DFT results

PBE run on manganese copper nitride (P-4m2, no. 115) finished: density = 7.072 g/cm³, mean distance to the nearest neighbour = 2.061 Å, lattice constant a = 3.877 Å, lattice constant c = 7.571 Å, mean distance from the Cu site to its 12 nearest neighbours = 2.721 Å
PBEsol run on ReO3-type tungsten(VI) oxide, (001) in-plane biaxial strain of +1.5%, no out-of-plane cell relaxation finished: mean distance to the nearest neighbour = 1.912 Å, shortest distance from O to its first shell of neighbours = 1.898 Å, longest distance from O to its first shell of neighbours = 1.926 Å
PBE run on TiHfSrBaO6 (Pmm2, no. 25) finished: formation energy = -3.26 eV/atom
Tersoff (force field) run on Ge3Si (P6_3mc, no. 186), under +3% shear between [0001] and [1-100] finished: lowest optical phonon at the zone centre (negative if imaginary) = 72.76 cm⁻¹
HSE03 run on AgKBr2 (P-3m1, no. 164) finished: calculated smallest direct gap = 3.437 eV
r2SCAN run on LaSc3B (Pm-3m, no. 221) finished: calculated band gap = 0.00 eV
PBEsol run on ZnHgS2 (P3m1, no. 156), at 1 gigapascals (remark: without LO-TO splitting) finished: highest zone-center phonon frequency = 333 cm-1
PBE run on Cd4MgTe5 (Imm2, no. 44) finished: mean electron effective mass = 0.08 m_e
LDA run on InSbI6 (R3) finished: calculated band gap = 1.30 eV
PBE run on MoTi (Cmmm, no. 65) finished: lattice constant a = 3.178 Å, lattice constant b = 4.667 Å, lattice constant c = 4.300 Å, density = 7.489 g/cm³, mean distance to the nearest neighbour = 2.673 Å
PBEsol run on HfZr2TiO8 (C222), +3% biaxial strain in the (001) plane (remark: doubtful) finished: hole mass (harmonic mean over directions) = 2.006 m_e
PET-OMat-S (machine-learned potential) run on ZnCdS2 (P3m1, no. 156) finished: volume = 23.1 Å³/atom
PET-OMat-S (machine-learned potential) run on wurtzite aluminium phosphide (P6_3mc, no. 186) finished: energy relative to the zinc blende structure = 2.91 meV/atom
r2SCAN+rVV10 run on MnCdSe2 (I4_1/amd, no. 141) finished: largest spin moment on one atom = 4.430 μB
rVV10 run on Sn5Ge3O8 (Imm2, no. 44), under biaxial strain of +1.5% in the (001) plane (remark: doubtful) finished: hole mass (harmonic mean over directions) = 1.504 m_e
MACE-MPA-0 (machine-learned potential) run on Ni4NdCsAs4 (C2/m, no. 12) finished: volume = 19.7 Å³/atom
SevenNet-l3i5 (machine-learned potential) run on CdZnV4O8 (F-43m) finished: volume = 11.9 Å³/atom
PBE run on NbOs2 (Fd-3m) finished: calculated band gap = 0.00 eV; vs expt.: NbOs2 (phase not stated): band gap 0 eV (a metal, no gap)
TPSS run on W2S3Se, sheet, +3% biaxial strain in its plane (remark: doubtful) finished: electron affinity = 4.00 eV
LDA run on TiGe (P63/mmc) finished: density of states within about 0.2 eV of the Fermi level = 0.266 states/eV per atom, mean Fermi velocity = 3.184 10⁵ m/s
SevenNet-0 (machine-learned potential) run on GeSi5 (Pmma, no. 51), at 3 gigapascals (remark: without LO-TO splitting) finished: highest zone-center phonon frequency = 414 cm-1
optB88-vdW run on WMoS4 (P-6m2) finished: hole mass (harmonic mean over directions) = 0.727 m_e
PBEsol run on TiSn2Ba3O9 (P4/mmm, no. 123), under biaxial strain of -1.6% in the (100) plane (remark: doubtful) finished: hole mass (harmonic mean over directions) = 1.150 m_e
SevenNet-l3i5 (machine-learned potential) run on gallium(III) phosphide (R-3m, no. 166) finished: volume = 21.0 Å³/atom; vs expt.: GaP (F-43m): volume 20.24 Å³/atom (diffraction)